First-principles data

The (100) surface of Ti2Mo3 (C2/m) (6.3 Å film) was studied in EAM (force field), where its surface energy equals 1.69 J/m².
Within r2SCAN meta-GGA, the (10-11) surface of trigonal RaAs2O6 (P-31m) (7.0 Å thick) is found to have a computed band gap of 3.89 eV.
Within r2SCAN meta-GGA, a neutral vacant Fe site (VFe) in cubic HfFe2Ge (Fm-3m) (supercell of 32 atoms) (remark: doubtful) is found to have a net spin moment of the cell of 4 μB and a largest spin moment on one atom of 2.627 μB.
In4Ga3N7 (Cm) was studied in HSE06 hybrid DFT, where its computed widest gap near the Fermi level equals 1.040 eV and its computed gap between filled and empty levels equals 1.040 eV.
Within r2SCAN meta-GGA, a P substitutional on Se (PSe) in triclinic CaCu2Sb2O4Se2 (P-1) (1/8 substitution) (remark: doubtful: it includes the strain energy of another functional's geometry) is found to have a substitution energy of 1.06 eV.
A Ga substitutional on In (GaIn) in tetragonal Mg4Ag3In (P4/mmm) (1/4 substitution) was studied in DFT-LDA (remark: doubtful: it includes the strain energy of another functional's geometry), where its substitution energy equals -0.03 eV.
monoclinic Ba2Ti6O13 (C2/m) was studied in GGA-PBEsol, where its density of states within about 0.4 eV of the Fermi level equals 0.311 states/eV per atom.
Au substituting for Mg (4-fold site) in Mg9Si5 (P63/m) (1 in 18) was studied in r2SCAN meta-GGA, where its lattice constant a equals 7.120 Å, its lattice constant c equals 12.17 Å, its mean distance from the doped site to its 4 nearest neighbours equals 2.683 Å and its change in volume per atom equals -1.367 %.
Within GGA-PBEsol, rhombohedral ZrTa2WC4 (R3m) is found to have a lowest optical phonon at the zone centre (negative if imaginary) of 81.20 cm⁻¹.
Within SevenNet-0 (machine-learned potential), the (010) surface of monoclinic AuCuF6 (P2_1/c) (8.3 Å thick) is found to have a surface energy of 0.34 J/m².
The (001) surface of tetragonal Rb2CoF4 (I4/mmm) (20.5 Å thick) was studied in r2SCAN meta-GGA, where its magnetic moment equals 0.43 μB per atom.
The (10-10) surface of trigonal FrRb2Br3 (P-3m1) (12.8 Å thick) was studied in HSE06 hybrid DFT, where its mean distance to the nearest neighbour equals 3.356 Å, its distance between the film's outermost nuclei equals 11.44 Å and its shortest distance between two atoms equals 3.205 Å.
Within HSE06 hybrid DFT, the (101) surface of Pr2O2Te (I4/mmm) (3.8 Å film) is found to have a magnetic moment of 0.80 μB per atom.
The (11-20) surface of rhombohedral FeCoPtNi (R3m) (7.8 Å thick) was studied in vdW-DF-C09 (remark: doubtful: it includes the strain energy of another functional's geometry), where its surface energy equals 2.71 J/m².
Within MACE-MPA-0 (machine-learned potential), orthorhombic MgHf4TiNi6 (Imm2) is found to have a formation energy of -0.42 eV per atom.
Within DFT-LDA, a slab model of the (11-20) surface of CdInSbSe (film thickness ~9 Å, plane indexed on the ordered lattice, As replacing the outermost Sb atoms) is found to have a computed band gap of 0.99 eV.
Within GGA-PBEsol, rhombohedral ordered Mg0.25Zn0.75Rh (R-3m) is found to have a formation energy of -0.38 eV per atom.
Within HSE06 hybrid DFT, the (001) surface of orthorhombic Pd6Au5In (Immm) (18.7 Å thick) (remark: doubtful) is found to have a density of states within about 0.2 eV of the Fermi level of 0.311 states/eV per atom.
Within GGA-PBEsol, tetragonal LiAgAl2S4 (I-42m) is found to have a computed widest gap near the Fermi level of 2.278 eV and a computed gap between filled and empty levels of 2.278 eV.
Within GGA-PBEsol, FeRh4ZnPb2 (P4/mmm) is found to have a volume of 15.4 Å³ per atom.
The (11-20) surface of hexagonal FrZnAs (P-6m2) (10.6 Å thick) was studied in r²SCAN+SOC, where its ionization energy equals 3.17 eV.
Within PET-OMat-S (machine-learned potential), orthorhombic Mn6Fe2Co (Immm) is found to have a volume of 11.1 Å³ per atom.
Within r2SCAN meta-GGA, a Ge substitutional on As (GeAs) in hexagonal Sr5As3 (P6_3/mcm) (1/12 substitution) is found to have a substitution energy of 1.68 eV.
Within r²SCAN+rVV10, CuBS2 (I-42d) is found to have a computed widest gap near the Fermi level of 1.907 eV and a computed gap between filled and empty levels of 1.907 eV. Measurements on CuBS2 (I-42d) find a band gap of 3.61 eV (powder, UV-Vis diffuse reflectance).
Within HSE06 hybrid DFT, cubic BaZn3P3 (Pm-3n) is found to have a density of states within about 0.4 eV of the Fermi level of 0.151 states/eV per atom.
Within HSE12s, the (110) surface of tetragonal HfNbTi3C5 (I4mm) (4.4 Å thick) (remark: doubtful: it includes the strain energy of another functional's geometry) is found to have a surface energy of 1.93 J/m².
Within PBEsol+SOC, NiC2N2S2 (C2/m) (remark: doubtful) is found to have a computed widest gap near the Fermi level of 1.553 eV. As measured, it has a band gap of 2.5 eV (powder, diffuse reflectance).
A neutral vacant O site (VO) (next to 2 Cu and 4 Mg) in tetragonal Mg5CuNi2O8 (P4/mmm) (supercell of 32 atoms) was studied in r2SCAN meta-GGA, where its density of states within about 0.4 eV of the Fermi level equals 0.098 states/eV per atom, its spin polarisation near the Fermi level equals -10.79 %, its net spin moment of the cell equals 7.565 μB and its largest spin moment on one atom equals 1.662 μB.
Within optB86b-vdW, the (100) surface of tetragonal ScRu2P2 (I4/mmm) (7.9 Å thick) (remark: doubtful: it includes the strain energy of another functional's geometry) is found to have a surface energy of 2.20 J/m².
The (0001) surface of rhombohedral Co2Ni3 (R-3m) (10.0 Å thick) was studied in GGA-PBEsol, where its surface energy equals 2.20 J/m².
Within r2SCAN meta-GGA, Ti2MoCoIr2Si3 (Amm2) is found to have a density of 9.620 g/cm³, a mean distance to the nearest neighbour of 2.429 Å, a lattice constant a of 3.745 Å, a lattice constant b of 10.65 Å, a lattice constant c of 6.226 Å and a mean distance from Co to its 12 nearest neighbours of 2.664 Å.
A S substitutional on O (SO) (6-fold site) in orthorhombic CsNaTiO3 (Cmcm) (1/18 substitution) was studied in GGA-PBEsol (remark: doubtful: it relaxed to a cell whose proportions differ from the given one's by over 8%), where its substitution energy equals 2.91 eV.